Calculated properties

When C9H13NO4 (P21) is calculated with r2SCAN+rVV10, the volume is 9.0 Å³/atom.
We ran r²SCAN on NiBiAs (Pmn21, #31) and found that its volume is 19.9 Å³/atom.
We ran r²SCAN on Ce4ThN5 (I4/m, #87) and found that its volume is 16.7 Å³/atom.
We ran r²SCAN on TmPtGe (Pnma, #62) and found that its volume is 18.7 Å³/atom.
We ran r2SCAN+rVV10 on Ca2SnSe3 (P-3m1, #164) and found that its volume is 26.4 Å³/atom.
We ran r2SCAN+U on Bi2CoPtO8 (Cmmm, #65) and found that its volume is 12.2 Å³/atom.
When Mg3Pt3Al2 (P63/mcm, #193) is calculated with r²SCAN, the volume is 16.5 Å³/atom.
When LuCuOS (P4/nmm, #129) is calculated with r²SCAN, the volume is 14.6 Å³/atom.
When BaAl2Te4 (P4/nbm, #125) is calculated with r2SCAN+rVV10, the volume is 35.0 Å³/atom. As measured, BaAl2Te4 (P4/nbm) has a volume of 34.77 Å³/atom (diffraction).
When La3MnAl3Ge2 (P-62m) is calculated with r²SCAN, the volume is 22.8 Å³/atom.
We ran r2SCAN+rVV10 on RaVSeS2 (Amm2, #38) and found that its volume is 23.9 Å³/atom.
We ran r2SCAN+rVV10 on KPdInCl6 (P312, #149) and found that its volume is 27.6 Å³/atom.
We ran r²SCAN on Y5Mg4 (P63/mcm) and found that its volume is 29.0 Å³/atom.
We ran r2SCAN+rVV10 on LaPuNIBr2 (C2/m, #12) and found that its volume is 29.0 Å³/atom.
When Co2As2O7 (P1, #1) is calculated with r2SCAN+U, the volume is 11.9 Å³/atom. In experiments on Co2As2O7 (P-1), the volume is 11.81 Å³/atom (295 K, diffraction).
We ran r²SCAN on ThBrF3 (Pnma, #62) and found that its volume is 17.4 Å³/atom.